First-principles data

SevenNet-0 (machine-learned potential) gives K₂TeBrF₆ (Fm-3m, #225) (remark: without LO-TO splitting) a highest optical phonon frequency at Γ of 415 cm⁻¹.
DFT (PBEsol) predicts that AuAgS (Cmcm, #63) (-0.75% equibiaxial strain in (001)) has an average electron effective mass of 0.11 m₀.
DFT (PBEsol) gives LuYSc₂O₆ (P3m1, #156) a formation energy from the elements of -3.61 eV per atom.
rigid-ion Morse (force field) predicts that alpha-PbO2-type germanium dioxide (Pbcn, #60) has a V/N of 9.3 Å³ per atom. Experiment gives GeO2 (P42/mnm) a volume of 9.26 Å³/atom (diffraction).
DFT (PBEsol) predicts that PdCs₂I₆ (I4/mmm, #139) has a lattice parameter a of 8.865 Å, a c-axis lattice parameter of 8.970 Å, a mass per unit volume of 5.341 g/cm^3, an average distance from each atom to its closest neighbor of 2.970 Å, a distance from iodine to the closest atom in its first coordination shell of 2.629 Å and a d_max from I to its first coordination shell of 3.033 Å. Experimentally, it has a = 8.987, c = 9.24 Å (single crystal, single-crystal X-ray diffraction).
DFT (PBE) predicts that Zn₂HgSeTe₂ (I-4m2, #119) has a V/N of 29.7 Å³ per atom.
SevenNet-l3i5 (machine-learned potential) gives CdPbF₄ (P4/mmm, #123) a VRH shear modulus G of 20.85 GPa, a Hill-averaged Young's modulus of 57.32 GPa, a stiffness matrix element C11 of 109.4 GPa, a stiffness matrix element C12 of 64.80 GPa, a stiffness matrix element C13 of 50.69 GPa and a stiffness matrix element C33 of 132.9 GPa.
PET-OMat-S (machine-learned potential) predicts that MgMnF4 (Cmmm) (+3% uniaxial strain along [010], other dimensions held) has a strain energy Es of 5.260 meV/atom and a uniaxial tensile stress (negative in compression) of 4.298 GPa.
PBE+D3(BJ) gives SnPtS4 (P3m1) (-2.4% uniaxial strain along [11-20]) a mean transverse normal strain of 0.770 %.
DFT (PBEsol) predicts that WNbO₅ (I4mm, #107) (at the lattice parameters of TiWO₅) has a theoretical band gap Eg of 0.00 eV.
PET-MAD-S 1.6 (machine-learned potential) predicts that ordered PbSe₀.₁₂₅Te₀.₈₇₅ (C2/m, #12) (+1.6% strain along [010], no Poisson relaxation) has a strain energy Es of 1.774 meV/atom and a uniaxial tensile stress (negative in compression) of 1.010 GPa.
Buckingham (force field) gives rutile (titanium dioxide) (uniaxial strain ∥ [001]: -0.75%) a strain energy Es of 0.654 meV/atom and a uniaxial tensile stress (negative in compression) of -2.767 GPa.
LAK predicts that TaTiO₄ (I-4m2, #119) has a DOS within ~0.2 eV of EF of 0.333 states/eV per atom, an electron spin polarization in an energy window around EF of 80.35 % and a max. atomic spin moment ms of 0.701 μB.
DFT (PBEsol) predicts that SnHfLaKO₆ (P4mm, #99) (+2.4% equibiaxial strain in (001)) has a lattice parameter a of 4.162 Å, a c-axis lattice parameter of 8.062 Å, a mass per unit volume of 6.793 g/cm^3, an average distance from each atom to its closest neighbor of 2.208 Å, a distance from oxygen to the closest atom in its first coordination shell of 2.001 Å and a d_max from O to its first coordination shell of 2.103 Å.
DFT (PBE) predicts that Zr₃O (P6₃22, #182) has a V/N of 18.0 Å³ per atom. As measured, Zr3O (R-3c) has a volume of 17.83 Å³/atom (diffraction).
DFT (PBEsol) gives a two-dimensional crystal of RuPO₃ (remark: doubtful) an electron spin polarization in an energy window around EF of -30.26 %.
DFT (PBE) gives MnZnSb2O7 (C2) (+0.8% uniaxial strain along [010]) a lattice parameter a of 6.371 Å, a unit-cell edge length b of 9.744 Å, a c-axis lattice parameter of 5.353 Å, a mass per unit volume of 4.778 g/cm^3, an average distance from each atom to its closest neighbor of 1.960 Å and a distance from antimony to the closest atom in its first coordination shell of 1.918 Å.
DFT (PBE) gives holmium bismuthide (Fm-3m, #225) (+1.5% shear deformation between [110] and [001]) a DOS within ~0.2 eV of EF of 8.902 states/eV per atom, an average Fermi velocity of 0.338 10⁵ m/s, an electron spin polarization in an energy window around EF of -96.10 % and a max. atomic spin moment ms of 3.631 μB. Experiment gives unstrained HoBi (tetragonally distorted rock-salt, antiferromagnetic, Fm-3m) an ordered moment of 10.3 μB (single crystal, for Ho, single-crystal neutron diffraction refinement).
DFT (PBE) gives Ag₃Sb (Pmmn, #59) (remark: doubtful: it includes the strain energy of another functional's geometry) a formation energy from the elements of 0.05 eV per atom. Experiment gives Ag3Sb (Pmmn) a formation enthalpy of -0.5199 kJ/mol (powder).
PET-OMAD-S (machine-learned potential) gives ordered W₀.₅Mo₁.₅N (Cm, #8) (-4.5% equibiaxial strain in (001)) a V/N of 11.4 Å³ per atom.
DFT-LDA gives germanium-I a bulk modulus B0 of 72 GPa. As measured, it has a bulk modulus of 76.8 GPa.
SevenNet-0 (machine-learned potential) predicts that ordered AgTa₀.₅Nb₀.₅O₃ (R3, #146) (remark: without LO-TO splitting) has a highest optical phonon frequency at Γ of 889 cm⁻¹.
DFT (PBEsol) predicts that MnBO₃ (R-3, #148) has a magnetic moment per atom of 0.20 Bohr magnetons per atom.
SevenNet-l3i5+D3(BJ) (machine-learned potential) predicts that ordered Hg₀.₅Cd₀.₅S (P6₃mc, #186) has a V/N of 25.7 Å³ per atom.
DFT (PBE) predicts that ordered In₀.₇₅Ga₀.₂₅N (Cm, #8) ((001) plane strained biaxially by +2.4%, remaining dimensions unchanged) has an average distance from each atom to its closest neighbor of 2.106 Å, a distance from indium to the closest atom in its first coordination shell of 2.158 Å and a d_max from In to its first coordination shell of 2.254 Å.
DFT (PBE) predicts that InCuCs₂Br₆ (I4/mmm, #139) has a mass per unit volume of 4.376 g/cm^3, an average distance from each atom to its closest neighbor of 2.824 Å, a lattice parameter a of 8.118 Å, a c-axis lattice parameter of 10.64 Å and a mean distance between the copper site and the 6 closest atoms of 2.822 Å.
r2SCAN meta-GGA gives a two-dimensional crystal of indium monosulfide (uniaxial strain εyy = +1.6%, y in-plane and ⊥ shortest lattice vector) an EA of 4.48 eV.
DFT (PBE) predicts that Ti₂CoMgO₆ (R3, #146) (uniaxial strain ∥ [1-100]: +3.6%) has a c-axis lattice parameter of 13.90 Å, a mass per unit volume of 4.301 g/cm^3, an average distance from each atom to its closest neighbor of 1.917 Å, a distance from oxygen to the closest atom in its first coordination shell of 1.871 Å, a d_max from O to its first coordination shell of 2.271 Å and a mean transverse normal strain of -1.132 %.
r2SCAN meta-GGA gives Zn₃Cd₂MgO₆ (Cm, #8) (+1.2% equibiaxial strain in (100)) a V/N of 13.4 Å³ per atom.
DFT (PBE) gives NiRuSi₂ (P2₁, #4) ((100) plane strained biaxially by +1.6%, remaining dimensions unchanged) a theoretical band gap Eg of 0.00 eV.
r2SCAN meta-GGA gives In₄Cu₃ (I4/mmm, #139) (+1.5% equibiaxial strain in (100)) a V/N of 19.5 Å³ per atom.
LDA (VWN) predicts that calcium zirconate (P3m1, #156) (-1% equibiaxial strain in (0001)) has a theoretical minimum direct band gap of 3.591 eV.